Simulation summary

| Formula | Space group | Case | Theory | Remark | ΔEf [eV per atom] | experimental value |
|---|---|---|---|---|---|---|
| B2 PdLu | - | - | BEEF-vdW, with its ensemble's spread | - | -0.9 | - |
| lithium fluoride (LiF) | - | - | optB88-vdW | - | -3.2 | formation enthalpy -616 kJ/mol (rock salt) |
| antifluorite Mg₂Ge | - | - | r2SCAN | - | -0.4 | formation enthalpy -115.2 kJ/mol (cubic, 298 K) |
| rocksalt NaI | - | - | PET-OMat (a learned potential that was trained on PBE), at its own relaxed structure and not DFT's | - | -1.3 | formation enthalpy -287.7 kJ/mol (compiled standard enthalpy) |
| InHf₂C MAX phase | P6₃/mmc | - | r2SCAN+D3 | - | -0.8 | - |
| FeB-type HfSi | Pnma | - | vdW-DF-cx | - | -0.9 | formation enthalpy -34 kcal/mol (298 K, listed as formation energy) |
| tantalum chloride (TaCl₄) | C2/m | - | HSEsol | - | -1.5 | formation enthalpy -705 kJ/mol (monoclinic, 298 K) |
| Fe2MnGa | Fm-3m | on the r2SCAN structure | RPA | from α-Mn | -0.1 | - |
| CuSO4·5H2O | P-1 | - | revPBE | it relaxed far from the starting structure | -0.9 | formation enthalpy -2279.7 kJ/mol for CuSO4(H2O)5, or -1.1251 eV/atom (chalcanthite, 298 K) |
| NaCl-type DyAs | - | - | HSEsol | - | -1.8 | formation enthalpy -78.1 kcal/mol (NaCl structure) |
| cubic vacancy-ordered double perovskite Rb₂TeI₆ | - | - | PBE | - | -0.8 | - |
| rock-salt ZrN | Fm-3m | - | PBEsol | - | -1.9 | formation enthalpy -366 kJ/mol (cubic) |
| C15 V₂Ta | - | - | vdW-DF3-opt2 | - | -0.1 | - |
| YCsTe₃O₈ | R-3 | - | BLYP | - | -1.7 | - |
| m-VLaO₄ | - | - | r2SCANh | - | -3.3 | - |
| barium silver tin sulfide (BaAg₂SnS₄) | I222 | - | RPBE | - | -0.8 | - |